DFT results

We ran DFT-PBEsol on Pd(111) [Fm-3m] (film thickness 9.1 Å) and found that its WF is 5.4 eV. In experiments on it, the work function is 5.67 eV ((111) face, from a review of measurements).

When the (110) surface of NbAs [I41md] (8.5 Å film) is calculated with DFT (LDA), the WF is 4.3 eV.

When Mo3NaSe3(0001) [P6_3/m] (film thickness 4.5 Å) is calculated with DFT-PBEsol (remark: doubtful), the WF is 4.3 eV.

When Fe2MoHfSb2(11-20) [R3m] (film thickness 4.2 Å) is calculated with DFT-PBE (remark: doubtful), the WF is 4.2 eV.

We ran DFT (r2SCAN) on InAg3(100) [C2/m] (film thickness 5.0 Å) and found that its WF is 4.4 eV.

We ran DFT-PBEsol on half-Heusler NiHfSi(110) (film thickness 6.1 Å) and found that its WF is 4.2 eV.

We ran DFT-PBEsol on CrTiSe2(11-20) [P-3m1] (film thickness 3.6 Å) and found that its WF is 4.3 eV.

When MoN(11-20) [P6_3/mmc] (film thickness 5.6 Å) is calculated with DFT-PBE, the WF is 4.3 eV. Experiment gives MoN (phase not stated) a work function of 5.33 eV (capacitor top electrode material).

We ran DFT (r2SCAN) on SnPd2Li(110) [Fm-3m] (film thickness 8.9 Å) and found that its WF is 4.3 eV.

We ran DFT-PBEsol on NiAs-type CrTe(11-20) (film thickness 6.1 Å) and found that its WF is 4.3 eV.

We ran PBE+D3(BJ) on the (11-20) surface of Cs2GeCS [P-6m2] (3.6 Å film) and found that its WF is 3.6 eV.

We ran DFT-PBE on an ultrathin sheet of Sn2TaS5Se and found that its WF is 5.6 eV.

We ran DFT (r2SCAN) on Bi2In2Ni3(001) [C2/m] (film thickness 10.2 Å) and found that its WF is 4.3 eV.

When Sn substituting for As (next to 2 Ge and 1 Si) in a sheet of Ge3Si3P4As2 (1 in 6) is calculated with DFT-PBEsol (remark: doubtful), the WF is 5.2 eV.

We ran DFT-PBE on the (11-20) surface of Ti2CSn MAX phase [P63/mmc] (6.3 Å film) and found that its WF is 3.6 eV.

When the (001) surface of HfTiSi4 [C2/m] (21.7 Å film) is calculated with rev-vdW-DF2, the WF is 4.5 eV.

When a (0001) film of Fe3Sn (about 8 Å thick, with Ga for the outermost Sn) is calculated with DFT-PBEsol, the WF is 4.8 eV.

We ran DFT-PBEsol on CsC8(10-10) [P6/mmm] (film thickness 4.3 Å) and found that its WF is 4.2 eV.

When Pb substituting for In (next to 1 S and 3 Se) in a sheet of In2SSe2 (12.5% Pb) is calculated with vdW-DF-cx (remark: doubtful), the WF is 6.1 eV.

We ran DFT-PBEsol on V2N(110) [I4_1/amd] (film thickness 5.6 Å) and found that its WF is 3.7 eV.

When the (0001) surface of hcp Au [P63/mmc] (12.2 Å film) is calculated with DFT (r2SCAN), the WF is 5.3 eV. When Au (Fm-3m) is measured, the work function is 5.2 eV (approximate value).

We ran DFT (r2SCAN) on Al6Cu2Ru(10-10) [P-3m1] (film thickness 7.1 Å) and found that its WF is 4.4 eV.

When Cu3Ti-type SnCu3(100) (film thickness 4.3 Å) is calculated with DFT (LDA), the WF is 4.7 eV.

When AlCu2Ag2(110) [I4mm] (film thickness 8.4 Å) is calculated with PBE+D4, the WF is 4.6 eV.